DFT results

formula & space group & case & lab value & theory & result \\
\hline
CdMgAt$_{4}$ & No. 82 & 1/1 SL & - & HSE06 & theoretical bandgap energy 2.97 eV \\
Ir$_{2}$VTa & No. 123 & 4/4 SL & - & r2SCAN & E$_{form}$ -0.59 eV/atom \\
FeB-type titanium monoboride & - & - & density 4.57 g/cm³, a = 6.12, b = 3.06, c = 4.56 Å (diffraction, on the paper's own axes) & r2SCAN & crystallographic density D$_{x}$ 4.585 g cm⁻³; average nearest-neighbor distance ⟨d$_{NN}$⟩ 2.082 Å; unit cell dimension a 6.112 Å; b-axis lattice constant 3.049 Å; c lattice constant 4.561 Å; mean separation ⟨d⟩ between titanium and its 7 closest neighbors 2.385 Å \\
Sb3Te2 & R-3m & - & - & r2SCAN & theoretical bandgap energy 0.00 eV \\